Fe2P-type barium diiodide, tellurium on the iodine site (Te(I)) (11-fold site), doped with 16.7% tellurium by PBE → net magnetic moment of the simulation cell (spin only) 1 Bohr magnetons, highest spin magnetic moment among all atomic sites 0.806 Bohr magnetons
NbGe2 (I4/mmm), (001) surface, 12.7 Å film by r2SCAN → DOS within ~0.2 eV of EF 0.320 states/eV per atom
monoclinic SrZn₂P₂ (C2/m) by HSE06+D3(BJ) → calculated band gap Eg 1.5 eV; vs experiment: SrZn2P2 (P-3m1): band gap = 1.7 eV (powder, diffuse reflectance)
FeOCl (Pmmn), sheet, 2 layers by rev-vdW-DF2 → magnetization M 1.3 μ_B/atom
trigonal ordered HfS₁.₅Se₀.₅ (P3m1), niobium on the hafnium site (Nb(Hf)) (next to 6 S), doped at 1 in 8, biaxially strained by -1.5% in the (0001) plane by PBE+D3(BJ) → unit-cell parameter a 3.578 Å, c-axis lattice parameter 11.67 Å, average distance from the dopant site to its 6 nearest neighbors 2.496 Å, relative change in mean atomic volume -0.576 %
tetragonal titanium(IV) oxide (I4/m), niobium on the titanium site (Nb(Ti)), site fraction 1/12 by PET-OMat-S (machine-learned potential) → substitution energy E_sub 1.6 eV
gallium monoarsenide, (110)-oriented slab, thickness t ≈ 10 Å by PBEsol → CBM depth below vacuum 4.3 eV
trigonal HfSSe (P-3m1), ultrathin sheet, 1 layer thick by PBE+D3(BJ) → energy of cleavage 0.4 J/m²